Crystal & Symmetry & System & expt. & Theory & Result \\
\hline
RbPb & #142 & - & - & r²SCAN+rVV10 & formation energy from the elements -0.35 eV atom⁻¹ \\
Tl2NiVF6 & #139 & - & - & DFT-PBE & mean atomic volume 15.2 Å³ per atom \\
MnFeGe4 & #125 & - & - & DFT (r2SCAN) & largest local moment 3.19 μB; saturation magnetisation μ_0M_s 0.53 T; absolute value of the spin polarization at E_F 5 %; ferromagnetic stabilization energy relative to the lowest competing magnetic order 50 meV per magnetic atom \\
CuAu-ordered CuAlSe2 & P-4m2 & - & CuAlSe2 (chalcopyrite, I-42d): band gap 2.67 eV (298 K) & hybrid DFT (HSE06) & calculated E_g 1.90 eV \\
Cs2O2 & Immm & - & volume 26.11 Å³/atom (diffraction) & DFT (r2SCAN) & mean atomic volume 26.3 Å³ per atom \\
rhombohedral LaNiO3 & - & - & band gap 0 eV (a metal, no gap) & DFT (r2SCAN) & calculated E_g 0.00 eV \\
Zr6BeSb2 & #189 & - & - & DFT (r2SCAN) & energy released on H2 uptake 1.66 eV per molecule; first-step gravimetric H2 capacity 0.66 % \\
Na13Ca2U2P3 & #166 & compare: mixture & - & PBE against the same mixture & energy above the competing phase assemblage with the Perdew-Burke-Ernzerhof functional 43 meV atom⁻¹ \\
CaScMoO4 & Imma & - & - & r²SCAN+U & crystal density 4.32 g/cc; energy above the convex hull of competing phases 16 meV atom⁻¹ \\
Cs2SrBi3 & #194 & - & - & DFT-PBE & calculated E_g 0.00 eV \\
EuIr2P2 & #154 & - & - & DFT (r2SCAN) & B_0 150 GPa \\
cesium chromium trichloride & #140 & - & - & r²SCAN+U & crystal density 3.60 g/cc; energy above the convex hull of competing phases 16 meV atom⁻¹ \\
Cu3TiO4 & #2 & - & - & DFT (r2SCAN) & shear modulus μ 36 GPa; tensile modulus 97 GPa \\
MnSn & #123 & - & - & DFT (r2SCAN) & crystal density 7.25 g/cc; cohesive energy (E_coh) 3.16 eV atom⁻¹; density of states at the Fermi energy 0.52 per eV per atom \\
IrSeI & P3m1 & - & - & r²SCAN+rVV10 & crystal density 9.05 g/cc; energy above the convex hull of competing phases 115 meV atom⁻¹; cohesive energy (E_coh) 4.10 eV atom⁻¹ \\
hafnium disulfide & #186 & - & - & DFT-PBE & mean atomic volume 26.7 Å³ per atom \\